formula & symmetry & case & method & remark & result & measured \\
\hline
InGa3Al2N6 & P3m1 & - & GGA-PBE & - & hole effective mass m$_h$* harmonically averaged over directions 0.700 m_e & - \\
LiZnAuSn & F$\bar{4}$3m, cubic & at a pressure of 4.5 GPa & optB86b-vdW & - & mean density of states in a window of roughly ±0.2 eV centred on E$_F$ 0.232 states/eV per atom; mean Fermi speed 10.72 10⁵ m/s & - \\
CrSi$_2$ & P6$_4$22, hexagonal & -2.25% (0001) biaxial strain, out-of-plane dimension fixed & DFT-LDA & - & strain energy 20.20 meV atom⁻¹; average in-plane stress (σ$_{xx}$ + σ$_{yy}$)/2 (tensile > 0) -13.57 GPa & - \\
GaAs & P63/mmc & - & PBEsol+D3(BJ) & - & cell volume per atom 18.1 Å^3/atom & GaAs (F-43m): volume 22.59 Å³/atom (diffraction) \\
HfTa2C3 & P-3m1 & -1% uniaxial strain along [1-100] & SevenNet-0 (machine-learned potential) & - & cell volume per atom 11.6 Å^3/atom & - \\
CdInAlO$_4$ & R3m, rhombohedral & +2% strain along [11$\bar{2}$0], no Poisson relaxation & GGA-PBEsol & doubtful: the differences between the cells may be largely numerical noise or rounding & hole effective mass m$_h$* harmonically averaged over directions 2.666 m_e & - \\
ZnSiO$_3$ & C2/m, monoclinic & uniaxial strain ε = +2% along [010] & PET-MAD-S 1.6+D3(BJ) (machine-learned potential) & - & cell volume per atom 9.4 Å^3/atom & unstrained ZnSiO3 (C2/c): volume 11.05 Å³/atom (diffraction) \\
CuO & P4$_2$/mnm, tetragonal & - & BLYP & - & softest optical mode frequency at q = 0 (negative if unstable) 42.88 cm^-1 & - \\
Cu$_3$Mn & Pmmm, orthorhombic & - & r²SCAN & not the ground state; doubtful: it includes the strain energy of another functional's geometry & E$_{form}$ 0.01 eV/atom & - \\
Li$_2$ThN$_2$ & P$\bar{3}$, trigonal & - & r2SCAN+rVV10 & - & cell volume per atom 12.9 Å^3/atom & volume 13.11 Å³/atom (diffraction) \\
PbSi$_3$CGe$_3$ & Pmm2, orthorhombic & - & AM05 & doubtful: it includes the strain energy of another functional's geometry & E$_{form}$ 0.32 eV/atom & - \\
SrHf$_5$ & P2/m, monoclinic & +2.25% strain along [010], no Poisson relaxation & PET-OMAD-S (machine-learned potential) & - & strain energy 4.407 meV atom⁻¹; uniaxial normal stress (compression negative) 2.591 GPa & - \\
InGaO$_3$ & Cm, monoclinic & uniaxial strain ε = -1.2% along [010] & GGA-PBE & - & average Poisson strain 0.332 % & - \\
ordered W$_{0.5}$Mo$_{0.5}$S$_2$ & R3m, rhombohedral & (0001)-plane biaxial strain: +3% & PBE+D3(BJ) & - & calculated band gap E$_g$ 0.34 eV & W0.5Mo0.5S2 (R3m): band gap 2.2 eV (nanostructure, 1 layer, 295 K, scanning tunnelling spectroscopy) \\
WNbCN & Pm, monoclinic & - & TPSS & - & mean density of states in a window of roughly ±0.2 eV centred on E$_F$ 0.513 states/eV per atom & - \\
PdAuSn$_8$ & C222, orthorhombic & - & GGA-PBE & - & cell volume per atom 26.1 Å^3/atom & - \\